Q: What does PW91 give for CdMnSe2 (R3m)?
A: The average volume per atom is 28 Å^3/atom.

Q: What does PBE give for LaCeBr6 (P-6) (uniaxial strain ε = -2% along [11-20])?
A: The unit-cell parameter c is 4.475 angstrom, the volumetric mass density is 4.960 g cm⁻³, the mean nearest-neighbour distance is 3.087 angstrom, the minimum distance from Br to its nearest neighbors is 3.072 angstrom, the longest Br–X distance (X = first-shell neighbor) is 3.735 angstrom and the mean transverse normal strain is 0.507 %.

Task: estimate the rev-vdW-DF2 result for YScInN3 (I4mm) (+2% (100) biaxial strain).
Answer: orientationally averaged effective hole mass (harmonic average) 0.368 m₀

Task: estimate the PBE result for 4H-zinc monosulfide (initial space group P63mc, form 2).
Answer: E − EWZ -1.50 meV atom⁻¹

Q: What does r2SCAN give for Pb2Cd2SnTe5 (R3m) (+1.5% (0001) biaxial strain)?
A: The lattice strain Δd/d0 of the (0001) planes is -1.465 %.

Task: estimate the SCAN result for NbCu (P-6m2).
Answer: D(E) averaged from about 0.2 eV below to about 0.2 eV above EF 0.757 states/eV per atom and average Fermi velocity 5.251 10⁵ m/s

Q: What does PET-OMAD-S (machine-learned potential) give for Cr4ZnSiC2 (P-6m2) (-0.8% biaxial strain in the (0001) plane)?
A: The strain energy is 1.382 meV atom⁻¹ and the mean biaxial stress (tension positive) is -2.684 GPa.

Q: What does r2SCAN give for GeTiO4 (P312) (+1% biaxial strain in the (0001) plane, other dimensions held)?
A: The calculated band gap Eg is 4.4 eV.

Q: What does PET-OMAD-S (machine-learned potential) give for Sc3AlN4 (Cmmm) (-0.8% (001) biaxial strain)?
A: The strain energy is 1.982 meV atom⁻¹ and the mean biaxial stress (tension positive) is -3.853 GPa.

Task: estimate the LDA result for wurtzite indium monoantimonide.
Answer: average volume per atom 34 Å^3/atom
When InSb (F-43m) is measured, the volume is 34.12 Å³/atom (diffraction).

Task: estimate the vdW-DF-C09 result for WMoO6 (Cmm2) (uniaxial strain ε = -1% along [100]) (remark: doubtful).
Answer: electron band mass 0.38 m₀

Q: What does PBE give for zinc-blende HgSe (F-43m)?
A: The volumetric mass density is 7.551 g cm⁻³, the mean nearest-neighbour distance is 2.713 angstrom, the lattice parameter a is 6.265 angstrom and the average of the 4 shortest interatomic distances from the Hg site is 2.713 angstrom.
In the lab, it shows a density of 8.25 g/cm³ (300 K) and a = 6.07 Å (zinc blende, 300 K).

Task: estimate the PBE result for Mg2SnSiO6 (R3).
Answer: C33 248.2 GPa, C44 70.48 GPa, Hill-averaged Poisson ratio 0.260, aggregate compressional wave velocity VP 7.622 km/s, transverse elastic wave velocity in the polycrystal 4.341 km/s and Debye temperature from elastic wave velocities 660.1 K

Q: What does PBE give for MnFeNi (Cm)?
A: The minimum distance from Fe to its nearest neighbors is 2.430 angstrom and the longest Fe–X distance (X = first-shell neighbor) is 2.536 angstrom.

Q: What does MACE-MPA-0 (machine-learned potential) give for Sc3AlO6 (Cm)?
A: The K0 is 136 GPa.

Task: estimate the r2SCAN result for a 2D sheet of TiZr2S6 (uniaxial strain εyy = -2.4%, y in-plane and ⊥ shortest lattice vector).
Answer: ionization energy 6.3 eV